Simulation summary

Crystal & Space group & System & Method & Result & measured \\
\hline
Bi1 Sb1 Se1 Te2 & R3m & - & PBEsol+D3(BJ) & elastic tensor component C$_{44}$ 42.10 GPa & - \\
V2C & P-3m1 & on the lattice of Ta2C & DFT-LDA & N(E) within ~0.2 eV of E$_{F}$ 0.932 states/eV per atom; average electron speed at the Fermi level 1.713 10⁵ m/s & - \\
Ti2GaAl & P4/mmm & +0.75% biaxial strain in the (001) plane & GGA-PBE & cell volume per atom 16 Å^3/atom & - \\
ordered SrHf$_{0.5}$Zr$_{0.5}$O$_{3}$ & P4/mcc & ε$_{biax}$ = -0.75% in the (001) plane & GGA-PBE & cell volume per atom 14 Å^3/atom & - \\
c-boron nitride & - & ε$_{biax}$ = +1.5% in the (111) plane & r²SCAN & ΔE vs. the undeformed cell 8.167 meV atom⁻¹; mean in-plane stress σ$_{∥}$ (positive = tensile) 15.08 GPa & - \\
ordered Zr$_{0.5}$Ti$_{0.5}$Si$_{0.5}$Ge$_{0.5}$ & Pmm2 & - & r²SCAN & N(E) within ~0.2 eV of E$_{F}$ 0.369 states/eV per atom & - \\
Mo1 Re1 Te4 & Cm & - & GGA-PBEsol & calculated band gap E$_{g}$ 0.0 eV & - \\
Ag3 Gd2 Rb1 Te5 & Cmcm & - & PBE+U & a 4.607 angstrom; unit-cell parameter b 16.28 angstrom; unit-cell edge length c 18.61 angstrom & a = 4.548, b = 16.06, c = 18.417 Å (293 K, diffraction, on the paper's own axes) \\